Computed values

At the AM05 level, Heusler-type Mn3Si shows an average volume per atom of 10.7 Å^3/atom. When it is measured, the volume is 11.71 Å³/atom (diffraction).
According to PET-MAD-S 1.6 (machine-learned potential), Cl2Li5N (No. 166) has an average volume per atom of 13.6 Å^3/atom.
At the BEEF-vdW level, 1T-Se2Ta (No. 164) (-1.6% uniaxial strain along [11-20]) shows an average volume per atom of 23.4 Å^3/atom. As measured, unstrained Se2Ta (P63/mmc) has a volume of 21.58 Å³/atom (diffraction).
According to PET-OMat-S+D3(BJ) (machine-learned potential), La2SSe2 (No. 166) has an average volume per atom of 30.6 Å^3/atom.
At the optB88-vdW level, β-Sn (I41/amd) shows an average volume per atom of 28.5 Å^3/atom. Experimentally, it has a volume of 27.06 Å³/atom (298 K, diffraction).
According to DFT-PBEsol, BIr (No. 187) has an average volume per atom of 10.6 Å^3/atom.
According to EAM (force field), Mo2Ag2Cu (I4mm) (remark: doubtful: it relaxed to a cell whose proportions differ from the given one's by over 8%) has an average volume per atom of 16.4 Å^3/atom.
According to SevenNet-0 (machine-learned potential), SrCaAu2Zn2 (P-3m1) has an average volume per atom of 23.8 Å^3/atom.
At the EAM (force field) level, Ag5Pd (No. 155) shows an average volume per atom of 16.7 Å^3/atom.
According to DFT-HSE06, NbPtCu4 (F-43m) (-0.8% biaxial strain in the (110) plane) has an average volume per atom of 12.9 Å^3/atom.
According to DFT-HSE06, Sc2Co5IrB4 (Cmmm) has an average volume per atom of 10.4 Å^3/atom.
At the DFT-HSE06 level, Nb11Ni (No. 71) shows an average volume per atom of 17.3 Å^3/atom.